Formula  Space group  Functional  Volume [Å³/atom]  observed
CuHfS4Sn  Imma, #74  r²SCAN  21.0  -
HfLi2N2  P-3m1, #164  r²SCAN  9.9  -
BaBiPt2Sb  P21/m, #11  r2SCAN+rVV10  25.1  -
Pd3Si2Sr2  C2/m, #12  r²SCAN  21.2  -
BaO8PbS2  Pmc21, #26  r²SCAN  13.8  -
Au12In3Mg  P4/mmm, #123  r²SCAN  18.1  -
C4Ti6Zn  Cmcm, #63  r²SCAN  11.9  -
Ba3LaHf2O9  P-3m1  r²SCAN  16.2  -
AuIrSe3Sn  Cmcm, #63  r²SCAN  23.2  -
Pd8AuSb2  Cm  r²SCAN  16.8  -
CaIn4Ru2Y  Amm2, #38  r²SCAN  21.9  -
AgSc4Zr  P4/mmm, #123  r²SCAN  23.0  -
Cu(AsF6)2  P-1  r2SCAN+U+rVV10  11.7  -
CuFeHf4P2  Pm, #6  r²SCAN  16.4  -
Ga4LaZn2  Cmmm, #65  r²SCAN  19.1  -
CeCl8Fe2  C2/m, #12  r2SCAN+U+rVV10  27.1  -
NbNi7Pt4  P-1, #2  r²SCAN  12.8  -
B2CdO6Zn2  P1, #1  r²SCAN  11.1  -
PtRhTe3  R-3m, #166  r2SCAN+rVV10  23.6  -
WRh2Zn  P4/mmm  r²SCAN  14.0  -
Cl2S2V  C2/m, #12  r2SCAN+rVV10  20.6  -
C7H7N3OS  P-1, #2  r2SCAN+rVV10  10.1  volume 10.38 Å³/atom (100 K, diffraction)
BMn11Zr  P1, #1  r²SCAN  14.0  -
BaBiCaI  R-3m, #166  r2SCAN+rVV10  42.9  -
Cl5InTl4  I4, #79  r2SCAN+rVV10  30.9  -
AgIrF6  C2/m  r²SCAN  15.0  -
Ba2MgNbO6  Fm-3m, #225  r²SCAN  13.8  -
AgCrO2  P2/c, #13  r2SCAN+U  12.0  AgCrO2 (R-3m): volume 11.90 Å³/atom (diffraction)
Pd3Zr5  Pmmm, #47  r²SCAN  19.7  -
CuSbTe2  Pnma, #62  r2SCAN+rVV10  28.6  -
CuPdO3  Cmc21  r²SCAN  10.4  -
NaRaPO4  P3m1  r²SCAN  14.9  -